α-magnesium hydride, at 1.5 GPa by WC → calculated band gap 3.6 eV
Ti2InN (R-3m) by HSE06 → calculated band gap 0.0 eV; vs measured: Ti2InN (Cr2AlC type, P63/mmc): band gap 0 eV (a metal, no gap)
Ba2AuO2Cl (R-3m, #166), +2% biaxial strain in the (11-20) plane by DSH+SOC → calculated band gap 5.0 eV
CdPSe3 (R-3) by DD-r²SCANH → calculated band gap 2.5 eV; vs measured: band gap 2.29 eV
Sc4YN5 (Immm, #71) by PBEsol → calculated band gap 0.0 eV
CaPbCdO2Cl2 (Cm, #8) by DD-RSH-CAM → calculated band gap 5.1 eV
Li2MgCdN2 (R3m, #160) by r²SCANh → calculated band gap 1.5 eV
MgCdZn2S4 (P-42m) by HSE06 → calculated band gap 3.2 eV
ZnInAsTe (R3m, #160), on the lattice of ZnInAsSe by N12-SX → calculated band gap 1.4 eV
Zr2SiSb3 (P-4m2, #115) by HSE06 → calculated band gap 0.0 eV
Ag5Cu3 (P4/mmm, #123), -0.75% uniaxial strain along [110] by HSE06 → calculated band gap 0.0 eV
Cd3HgSb4As4 (R3m) by SOGGA → calculated band gap 0.0 eV